| Compound | Space group | System | Method | Result | experiment |
|---|---|---|---|---|---|
| CoSiTe3 | R-3 | no spin | r²SCAN+rVV10 | volume per atom 25 Å³ per atom | - |
| Ta2WNi9 | I4/mmm | (116) surface, no spin | r²SCAN | surface energy per unit area 2.6 J/m^2 | - |
| AsTeO₄Br | I4/mmm, #139 | - | r²SCAN+rVV10 | volume per atom 20 Å³ per atom | - |
| Cd₂SeI₂ | P3̄m1, #164 | - | HSE06 | calculated electronic band gap 1.8 eV | - |
| SiO₂ | P2/m, #10 | - | r²SCAN | net magnetic moment μ 0.0 μ_B/atom | - |
| α-Mg₂P₂O₇ | - | - | r²SCAN | volume per atom 11 Å³ per atom | volume = 10.82 Å³/atom (296 K, diffraction) |
| Cu2IrO5 | P-3m1 | - | r²SCAN | density ρ 7.61 g cm⁻³; decomposition energy (negative if stable) 285 meV atom⁻¹; E_coh 4.12 eV atom⁻¹; DOS at E_F 0.40 per eV per atom | - |
| W₃Ge | Pm3̄n, #223 | spin polarization neglected | r²SCAN | E_form 0.2 eV atom⁻¹ | - |